First-principles data

| formula | symmetry | case | observed | method | computed lowest direct bandgap [eV] |
|---|---|---|---|---|---|
| M'-yttrium tantalate | P2/c | no spin | YTaO4 (C2/c): band gap = 5.0 eV (transmittance) | r2SCAN meta-GGA | 4.97 |
| KInTe | P6_3/mmc | - | - | HSE06 hybrid DFT | 1.27 |
| LaSeBr | R-3m | - | - | r²SCAN+rVV10 | 2.91 |
| Sr2CaWO6 | P2_1/c | - | optical gap = 3.6 eV (at room temperature, from the onset of optical absorption) | GGA-PBE | 3.21 |